Formula  Symmetry  System  Functional  Remark  Result  observed
Ag2In2Zr2TeSe5  No. 6  -  AM05  -  mh* (harmonic average over directions) 0.426 m0  -
NaLiAg2HfS4  P-42m  -2% biaxial strain in the (001) plane  DFT (PBEsol)  -  lowest optical phonon frequency at Γ (imaginary shown as negative) 39.33 cm^-1; direction-averaged optical dielectric constant 4.631; direction-averaged n(0) 2.152; extraordinary minus ordinary refractive index -0.212  -
BaAu2Sn2  No. 139  +1.5% shear strain between [110] and [001]  HSE06 hybrid DFT  -  calculated E_gap 0.00 eV  -
CaIn4Bi2  No. 12  -  PET-OMAD-S (machine-learned potential)  without LO-TO splitting  highest phonon wavenumber at q = 0 (without LO–TO splitting) 152 cm^-1  -
Nb  No. 70  +0.75% biaxial strain in the (010) plane  DFT (PBEsol)  -  cell volume per atom 17.9 Å^3/atom  unstrained Nb (Im-3m): volume 18.07 Å³/atom (diffraction)
TiNbPd2  No. 123  -  MACE-MPA-0 (machine-learned potential)  -  bulk modulus B0 170 GPa  -
MgAu2Sn  No. 123  -  DFT (PBEsol)  without LO-TO splitting  highest phonon wavenumber at q = 0 (without LO–TO splitting) 208 cm^-1  -
SbTe5  P2/m  +3% biaxial strain in the (001) plane  r2SCAN meta-GGA  -  largest Sb–ligand distance in the first coordination shell 3.162 Å; lattice strain perpendicular to the (001) planes -4.042 %  -
GaAlB3N5  No. 160  at 20 GPa  r2SCAN meta-GGA  -  length of lattice vector a 2.743 Å; c-axis length 33.98 Å; mass per unit volume 4.483 g/cm^3; mean distance to the closest neighbouring atom 1.597 Å; smallest first-neighbour distance of nitrogen 1.481 Å; largest N–ligand distance in the first coordination shell 1.856 Å  -
Ti2Ni  I4/mmm  +2.4% biaxial strain in the (001) plane, other dimensions held  HSE06 hybrid DFT  without LO-TO splitting  highest phonon wavenumber at q = 0 (without LO–TO splitting) 315 cm^-1  -
TiTa2VC3  No. 160  -  DFT (PBEsol)  -  lowest optical phonon frequency at Γ (imaginary shown as negative) 58.62 cm^-1  -
InAl3NSb3  No. 160  -  MS0  -  cell volume per atom 25.9 Å^3/atom  -
RbNaH2I4  I222  -  r2SCAN meta-GGA  without LO-TO splitting  highest phonon wavenumber at q = 0 (without LO–TO splitting) 789 cm^-1  -
SnCdS2  No. 164  -  HSE06 hybrid DFT  -  calculated E_gap 0.70 eV  -
MoP2  C2/m  -  MACE-MPA-0 (machine-learned potential)  without LO-TO splitting  highest phonon wavenumber at q = 0 (without LO–TO splitting) 332 cm^-1  -
1T-HfSe2  P-3m1  -  PET-OMat-S+D3(BJ) (machine-learned potential)  -  mean κ_lat (T = 300 K) 6.863 W/(m K); 300 K lattice thermal conductivity (LTC) transverse to the c axis 9.303 W/(m K); κL,c(300 K) 1.984 W/(m K); mean κ_lat of the monoisotopic crystal at T = 300 K 6.941 W/(m K)  -